Simulation summary

With evGW0@r²SCAN, we obtain for Zn2GeSiN4 (I-42m) (-1% uniaxial strain along [001]) a calculated smallest direct gap of 3.641 eV.

Calculations on Hf2N2O (I4/mmm) with hybrid DFT (HSE06) yield a calculated smallest direct gap of 3.362 eV.

Calculations on Al3As3GaSb (P3m1) (biaxially strained by +2.4% in the (0001) plane) with DFT (PBEsol) (remark: doubtful: the gap is so narrow that the bands may be crossed or inverted) yield a calculated smallest direct gap of 0.015 eV.

Calculations on AgAlSe2 (silver aluminum selenide) (P3m1) (+1.5% strain along [1-100], no Poisson relaxation) with GW (G0W0@HSE06) yield a calculated smallest direct gap of 2.296 eV. Measurements on unstrained AgAlSe2 (I-42d) find a band gap of 2.55 eV.